First-principles data

crystal & space group & case & method & remark & calculated electronic band gap [eV] & measured \\
\hline
LaIr3Si2 & Imma & - & r2SCAN meta-GGA & - & 0.0 & - \\
defect chalcopyrite CdGa$_2$Te$_4$ & - & - & r2SCAN meta-GGA & - & 1.6 & - \\
KGe$_2$N$_3$ & Cmc2$_1$ & start: r²SCAN & GW (G0W0@r²SCAN) & - & 3.6 & - \\
Sr$_2$CoO$_3$Cl & I4mm & - & HSE06 hybrid DFT & - & 3.4 & - \\
Rb2ZnSiS4 & C2 & - & HSE06 hybrid DFT & - & 4.3 & - \\
Re$_3$Pt & P6$_3$/mmc & - & DFT (PBE) & - & 0.0 & - \\
Cu2ZnTiS4 & Pma2 & - & r2SCAN meta-GGA & - & 1.9 & - \\
Cs$_2$Zn(SeO$_3$)$_2$ & R$\bar{3}$m & - & HSE06 hybrid DFT & - & 5.8 & - \\
LiMg$_4$Ni$_2$Sb$_3$ & P3m1 & no spin & r2SCAN meta-GGA & - & 0.0 & - \\
Na$_5$AuAs$_2$ & R$\bar{3}$m & - & DD-RSH-CAM with spin-orbit coupling & - & 1.1 & - \\
Cu$_2$TeCl$_6$ & R$\bar{3}$ & - & HSE06 hybrid DFT & - & 2.6 & - \\
K$_2$Be$_2$O$_3$ & I2$_1$3 & - & HSE06 hybrid DFT & - & 4.3 & - \\
Ba18Dy7Ga5O36 & P-3 & - & HSE06 hybrid DFT & 4f levels left out & 4.9 & - \\
Rb$_2$InGaH$_4$ & C2/m & - & r2SCAN meta-GGA & - & 1.2 & - \\
LaGa(BO$_3$)$_2$ & R$\bar{3}$c & - & HSE06 hybrid DFT & - & 6.7 & - \\
WMoTe$_4$ & Pmma & - & HSE06 hybrid DFT & - & 1.2 & - \\
RhTiTe & F$\bar{4}$3m & - & DFT (PBE) & - & 0.0 & - \\
Fr2ThBr6 & Fm-3m & - & HSE06 hybrid DFT & - & 5.3 & - \\
filled skutterudite BaIr$_4$As$_{12}$ & - & - & r2SCAN meta-GGA & - & 0.0 & - \\
BaNi$_2$V$_2$O$_8$ & R$\bar{3}$ & - & HSE06 hybrid DFT & - & 4.0 & - \\
ErCl$_3$ & Pnma & - & r2SCAN meta-GGA & 4f levels left out & 4.7 & - \\
CsKCd$_2$Cl$_6$ & Fm$\bar{3}$m & - & HSE06 hybrid DFT & - & 3.2 & - \\
SnPO$_3$ & P$\bar{3}$ & - & r²SCAN+rVV10 & - & 1.6 & - \\
La2CoMoO6 & P21/c & - & r²SCAN+U & - & 1.5 & - \\
ZrP2S6 & R3 & - & HSE06 hybrid DFT & - & 2.8 & - \\
InHf$_2$SbO$_8$ & P2 & - & r²SCANh & - & 4.8 & - \\
RaBaPbTeO$_6$ & R3 & - & HSE06 hybrid DFT & - & 4.8 & - \\
rock-salt AgF & - & - & PBE0 & - & 2.2 & band gap = 2.8 eV (4.8 K) \\
AgBI$_4$ & I$\bar{4}$ & - & HSE06 hybrid DFT & - & 3.8 & - \\
MnF$_3$ & C2/c & - & HSE06 hybrid DFT & - & 3.5 & - \\
Li$_2$Pt(OH)$_6$ & P$\bar{3}$1m & - & HSE06 hybrid DFT & - & 4.5 & - \\
KFeBO$_4$ & C2 & - & r²SCAN+U & - & 2.7 & - \\